Computed values

1. AgCdSb3 [I4mm], sheet, 3 layers: rVV10 electronic density of states near the Fermi level (within about 0.2 eV) 0.480 states/eV per atom
2. WC-type TaN, (11-20) facet, 10.2 Å thin film: DFT (PBEsol) electronic density of states near the Fermi level (within about 0.2 eV) 0.430 states/eV per atom
3. nickel thallium sulfide (Ni₂TlS₂) [#139], (101) facet, 7.1 Å thin film: DFT (r2SCAN) electronic density of states near the Fermi level (within about 0.2 eV) 0.833 states/eV per atom
4. Fe₃CoPdNi intermetallic [#38], (010) facet, 3.6 Å thin film: AM05 electronic density of states near the Fermi level (within about 0.2 eV) 1.114 states/eV per atom, spin polarization near the Fermi level -65.83 %, max. atomic spin moment m_s 2.986 Bohr magnetons
5. Al, (0001) slab, approx. thickness 7 Å, In instead of the outermost Al: BLYP (remark: doubtful) electronic density of states near the Fermi level (within about 0.2 eV) 0.433 states/eV per atom
6. iron boride (FeB) [#62], (001) facet, 4.0 Å thin film: MS2 electronic density of states near the Fermi level (within about 0.2 eV) 0.246 states/eV per atom, spin polarization near the Fermi level -28.90 %, max. atomic spin moment m_s 2.370 Bohr magnetons
7. CoAg [P-6m2], (11-20) surface, 6.8 Å film: DFT (PBE) (remark: doubtful) electronic density of states near the Fermi level (within about 0.2 eV) 1.151 states/eV per atom
8. AgCuZn3 [P3m1], (11-20) surface, 4.2 Å film: DFT (PBE) (remark: doubtful) electronic density of states near the Fermi level (within about 0.2 eV) 0.440 states/eV per atom
9. CrVP2 [Imm2], (010) surface, 6.3 Å film: DFT (PBE) (remark: doubtful) electronic density of states near the Fermi level (within about 0.2 eV) 0.956 states/eV per atom
10. B20 MnGe: RPBE electronic density of states near the Fermi level (within about 0.2 eV) 0.921 states/eV per atom, spin polarization near the Fermi level -1.40 %, max. atomic spin moment m_s 1.389 Bohr magnetons [experimental value: ordered moment 1.81 μB (B20, for Mn, neutron powder diffraction)]
11. face-centered tetragonal In, (001) facet, 13.9 Å thin film: DFT (r2SCAN) electronic density of states near the Fermi level (within about 0.2 eV) 0.412 states/eV per atom
12. Hf₂Ni₂Al intermetallic [#127], (100) facet, 10.5 Å thin film: DFT (PBE) electronic density of states near the Fermi level (within about 0.2 eV) 0.828 states/eV per atom
13. tungsten nitride (WN) [#186]: DFT (PBE) electronic density of states near the Fermi level (within about 0.2 eV) 0.673 states/eV per atom, average electron speed at the Fermi level 3.985 10⁵ m/s
14. Ga₂NP [#156]: vdW-DF2 electronic density of states near the Fermi level (within about 0.2 eV) 0.085 states/eV per atom
15. δ-AuSn [P63/mmc], (10-10) surface, 15.3 Å film: DFT (r2SCAN) electronic density of states near the Fermi level (within about 0.2 eV) 0.415 states/eV per atom
16. Co [#225], (111) facet, 16.0 Å thin film: DFT (PBE) electronic density of states near the Fermi level (within about 0.2 eV) 1.001 states/eV per atom, spin polarization near the Fermi level -69.49 %, max. atomic spin moment m_s 1.767 Bohr magnetons
17. Cu₃Al₂ intermetallic, (001) slab, ~8 Å thick ({210} of the parent cubic lattice), outermost Al replaced by Sn: LDA (VWN) electronic density of states near the Fermi level (within about 0.2 eV) 0.303 states/eV per atom
18. Pt₂Ni₃ intermetallic [#12], (001) facet, 8.4 Å thin film: DFT (PBE) electronic density of states near the Fermi level (within about 0.2 eV) 1.624 states/eV per atom, spin polarization near the Fermi level -67.31 %, max. atomic spin moment m_s 0.846 Bohr magnetons
19. Ti₂CN [#123], (110) facet, 8.5 Å thin film: DFT-LDA electronic density of states near the Fermi level (within about 0.2 eV) 0.266 states/eV per atom
20. palladium nickel boride (PdNiB) [#31], (100) facet, 4.6 Å thin film: DFT-LDA electronic density of states near the Fermi level (within about 0.2 eV) 0.588 states/eV per atom
21. palladium mercury cobalt oxide (Pd₂HgCoO₄) [#12]: DFT (PBE) electronic density of states near the Fermi level (within about 0.2 eV) 0.437 states/eV per atom
22. hcp Au: DFT-LDA electronic density of states near the Fermi level (within about 0.2 eV) 0.300 states/eV per atom, average electron speed at the Fermi level 12.85 10⁵ m/s
23. hcp Sc, (0001) facet, 7.6 Å thin film: rSCAN electronic density of states near the Fermi level (within about 0.2 eV) 2.372 states/eV per atom
24. CoAuAgGa [P4mm], (110) surface, 8.2 Å film: DFT (PBEsol) electronic density of states near the Fermi level (within about 0.2 eV) 0.781 states/eV per atom
25. aluminum antimonide (AlSb) [#119], (100) facet, 13.7 Å thin film: DFT (r2SCAN) electronic density of states near the Fermi level (within about 0.2 eV) 0.372 states/eV per atom
26. epsilon-Ti₂N [#136], (001) facet, 7.6 Å thin film: DFT (r2SCAN) electronic density of states near the Fermi level (within about 0.2 eV) 0.854 states/eV per atom
27. Co₂Cu intermetallic [#10], (001) facet, 18.2 Å thin film: DFT (PBE) electronic density of states near the Fermi level (within about 0.2 eV) 1.048 states/eV per atom, spin polarization near the Fermi level -70.39 %, max. atomic spin moment m_s 1.718 Bohr magnetons
28. HfZrAs2Br2 [P2/m]: PBE+D3(BJ) electronic density of states near the Fermi level (within about 0.2 eV) 0.296 states/eV per atom
29. YInN2 [P4/mmm], (110) surface, 7.2 Å film: DFT (PBE) (remark: doubtful) electronic density of states near the Fermi level (within about 0.2 eV) 0.078 states/eV per atom
30. Ag₂In intermetallic [#160], (11-20) facet, 7.6 Å thin film: DFT (r2SCAN) (remark: doubtful) electronic density of states near the Fermi level (within about 0.2 eV) 0.275 states/eV per atom
31. MoReS2Se2 [Cm]: PBE+D3(BJ) electronic density of states near the Fermi level (within about 0.2 eV) 0.426 states/eV per atom
32. CoCu₂ intermetallic [#164], (11-20) facet, 6.2 Å thin film: PW91 electronic density of states near the Fermi level (within about 0.2 eV) 0.879 states/eV per atom, spin polarization near the Fermi level -62.98 %, max. atomic spin moment m_s 1.717 Bohr magnetons